Simulation summary

formula, space group, system, functional, result, measured
alpha-La2S3, -, -, rVV10, longitudinal sound speed 4.89 km/s; transverse sound velocity 2.61 km/s; Debye temperature 293 K, Debye temperature = 317 K (α)
cubic YPtSb, "F-43m, No. 216", geometry optimized with r2SCAN, DFT-HSE06, calculated band gap Eg 0.79 eV, band gap = 0.16 eV (high-temperature resistivity)
spinel Co3O4, -, -, rVV10, enthalpy of formation -1.23 eV/atom, formation enthalpy = -892 kJ/mol (cubic)
cubic Ni2TiSn, "Fm-3m, No. 225", -, DFT-PBEsol, enthalpy of formation -0.48 eV/atom, "formation enthalpy = -187 kJ/mol (298 K, direct reaction calorimetry)"